Calculated properties

- HfZr<sub>2</sub>CN<sub>2</sub> in No. 71: PBE average volume per atom 12.3 Å3/atom
- Cu (copper): GFN1-xTB (tight binding) average volume per atom 14.0 Å3/atom; vs measured: volume = 11.83 Å³/atom (diffraction)
- Ge3Si3N8 in Pm, +1.6% biaxial strain in the (010) plane: PBEsol average volume per atom 11.7 Å3/atom
- MnFeCo<sub>2</sub>Ni<sub>4</sub> in No. 25, +1% biaxial strain in the (010) plane: PET-OMat-S (machine-learned potential) average volume per atom 11.2 Å3/atom
- alpha-NaFeO2-type lithium indium diselenide: PET-OMAD-S (machine-learned potential) average volume per atom 21.1 Å3/atom
- HfSSe in No. 156, +4.5% uniaxial strain along [0001]: PBE+D3(BJ) average volume per atom 23.8 Å3/atom
- ScNaF<sub>4</sub> in No. 166, +2.4% uniaxial strain along [0001]: PBE average volume per atom 12.9 Å3/atom; vs measured: unstrained ScNaF4 (P31): volume = 12.50 Å³/atom (293 K, diffraction)
- NiHgF3 in Pm-3m, spins alternating (111) planes: PBEsol average volume per atom 12.6 Å3/atom
- beta′-AgZn in Pm-3m, -0.75% biaxial strain in the (001) plane: r²SCAN average volume per atom 15.5 Å3/atom; vs measured: unstrained AgZn (Pm-3m): volume = 15.72 Å³/atom (diffraction)
- Ga<sub>4</sub>TeSe<sub>2</sub>S in No. 8, +2.4% biaxial strain in the (001) plane: rev-vdW-DF2 average volume per atom 24.9 Å3/atom
- cinnabar mercury telluride, +2% biaxial strain in the (0001) plane: PBEsol average volume per atom 29.8 Å3/atom; vs measured: unstrained HgTe (F-43m): volume = 33.85 Å³/atom (diffraction)
- InB<sub>5</sub>As<sub>6</sub> in No. 38: rev-vdW-DF2 average volume per atom 19.8 Å3/atom
- TiZr<sub>2</sub>TaSi<sub>4</sub> in No. 25: PBEsol average volume per atom 16.5 Å3/atom
- SrNi<sub>2</sub>B<sub>2</sub>O<sub>6</sub> in No. 140: PBE+U average volume per atom 12.7 Å3/atom
- Tb<sub>2</sub>Co<sub>2</sub>NiSi<sub>4</sub> in No. 64: PBE average volume per atom 15.0 Å3/atom
- ZrI4 in P2/c, -1.2% uniaxial strain along [100]: PET-OMAD-S+D3(BJ) (machine-learned potential) average volume per atom 35.1 Å3/atom
- NbS<sub>2</sub> (niobium disulfide) in No. 164, +2% biaxial strain in the (0001) plane: optB88-vdW average volume per atom 20.3 Å3/atom
- layered perovskite Sr<sub>2</sub>VO<sub>4</sub>, -1.5% biaxial strain in the (110) plane: PET-OMat-S (machine-learned potential) average volume per atom 13.6 Å3/atom; vs measured: unstrained Sr2VO4 (I4/mmm): volume = 13.22 Å³/atom (diffraction)
- InGa<sub>2</sub>AlSe<sub>6</sub> in No. 146, +1.6% biaxial strain in the (0001) plane: PBEsol average volume per atom 22.4 Å3/atom
- ZnP<sub>2</sub>O<sub>6</sub> (zinc metaphosphate) in No. 9, -0.5% uniaxial strain along [010]: PET-OMat-S (machine-learned potential) average volume per atom 14.1 Å3/atom; vs measured: unstrained ZnP2O6 (Cc): volume = 13.17 Å³/atom (293 K, diffraction)
- SrMn<sub>2</sub>As<sub>2</sub> in No. 164, +0.8% biaxial strain in the (0001) plane: SevenNet-l3i5 (machine-learned potential) average volume per atom 21.4 Å3/atom
- CdSnO<sub>3</sub> (cadmium metastannate) in No. 12, -3.6% biaxial strain in the (001) plane: PBEsol average volume per atom 13.6 Å3/atom
- NbMo<sub>3</sub>Te<sub>8</sub> in No. 6: PBE+D3(BJ) average volume per atom 24.4 Å3/atom
- ZnSn<sub>2</sub>GeO<sub>4</sub> in No. 8: MACE-MPA-0 (machine-learned potential) average volume per atom 17.0 Å3/atom
- GeWO<sub>5</sub> in No. 107, at 3 GPa: PBE average volume per atom 16.1 Å3/atom
- tausonite (strontium titanate): LDA average volume per atom 11.5 Å3/atom; vs measured: volume = 11.85 Å³/atom (diffraction)
- HfTiC<sub>2</sub> in No. 123: PBE average volume per atom 11.5 Å3/atom
- AgNbS<sub>3</sub> in No. 146, R3 order with 75% unlike pairs: MACE-MPA-0 (machine-learned potential) average volume per atom 20.9 Å3/atom
- TiV2NbSi8 in Pmm2, +1% biaxial strain in the (001) plane: PBE average volume per atom 14.1 Å3/atom
- HfW<sub>3</sub>Mo<sub>2</sub>N<sub>6</sub> in No. 12, at 4 GPa: LDA average volume per atom 9.9 Å3/atom
- AlBN<sub>2</sub> in No. 164: PBE+D3(BJ) average volume per atom 12.2 Å3/atom
- Co<sub>2</sub>GeSi in No. 4, -0.75% uniaxial strain along [100]: r²SCAN average volume per atom 11.2 Å3/atom